First-principles data

Task: estimate the r2SCAN result for K3Cr2O2F7 (C2/c, monoclinic).
Answer: magnetic moment 0.29 μB per atom

Task: estimate the PET-MAD-S 1.6 (machine-learned potential) result for SbB5P6 (Amm2, orthorhombic) (remark: doubtful: it includes the strain energy of another functional's geometry).
Answer: formation energy 0.37 eV per atom

Task: estimate the r2SCAN result for Cu2InScO4 (P2/m, monoclinic) (remark: doubtful: it includes the strain energy of another functional's geometry).
Answer: formation energy -1.97 eV per atom

In the lab, unstrained MnNi (P4/mmm) shows a volume of 11.89 Å³/atom (diffraction).
Task: estimate the PBEsol result for MnNi (Amm2) (+3% uniaxial strain along [010]).
Answer: volume 10.9 Å³ per atom

Task: estimate the LDA result for Ca3CS (Pm-3m, cubic).
Answer: lowest optical phonon at the zone centre (negative if imaginary) -107.0 cm⁻¹

Task: estimate the PBE result for InAlAsSb (Pm, monoclinic).
Answer: formation energy -0.22 eV per atom

Q: What does PET-OMAD-S (machine-learned potential) give for CdHg3S2Se2 (P3m1, trigonal)?
A: The shear modulus (Hill average) is 13.73 GPa, the Young's modulus (Hill average) is 37.92 GPa, the elastic constant C11 is 72.22 GPa, the elastic constant C12 is 47.19 GPa, the elastic constant C13 is 39.12 GPa and the elastic constant C33 is 85.10 GPa.

Task: estimate the HSE03 result for Cd2Sn2AsP3 (P1, triclinic).
Answer: calculated band gap 0.77 eV

Task: estimate the LDA result for CdIn (P-6m2, hexagonal).
Answer: volume 22.4 Å³ per atom

Task: estimate the MACE-MPA-0 (machine-learned potential) result for B2NSb (P-6m2) (remark: doubtful: it includes the strain energy of another functional's geometry).
Answer: formation energy 1.68 eV per atom

When Si0.5Ge0.5 (alloy, amorphous) is measured, the optical gap is 1.45 eV (film, hydrogenated a-Si,Ge:H, about 50 at.% Ge, glow discharge, Tauc plot).
Task: estimate the GFN1-xTB (tight binding) result for SiGe (R3m, rhombohedral) (under biaxial strain of +0.5% in the (11-20) plane).
Answer: calculated band gap 0.26 eV

Q: What does r2SCAN give for LS2 (Ccc2, orthorhombic) (remark: doubtful)?
A: The hole mass (harmonic mean over directions) is 3.865 m_e.

Task: estimate the PBE result for Pb2CGe (Pm, monoclinic) (remark: doubtful).
Answer: density of states within about 0.2 eV of the Fermi level 0.324 states/eV per atom

Task: estimate the GFN1-xTB (tight binding) result for Ga2AlPAs2 (I-4m2) (-1.2% biaxial strain in the (100) plane).
Answer: energy relative to the unstrained cell 2.538 meV/atom and mean in-plane stress, positive in tension -1.519 GPa

Task: estimate the MACE-MPA-0 (machine-learned potential) result for Ag4CuNiIn2 (Pmm2, orthorhombic).
Answer: bulk modulus 89 GPa

Task: estimate the HSE06@PBE result for hexagonal GST147 (biaxially strained by +2.4% in the (0001) plane, cell otherwise fixed) (remark: doubtful: the step to a band edge, which was taken from another method's bands, may not hold here).
Answer: calculated smallest direct gap 0.314 eV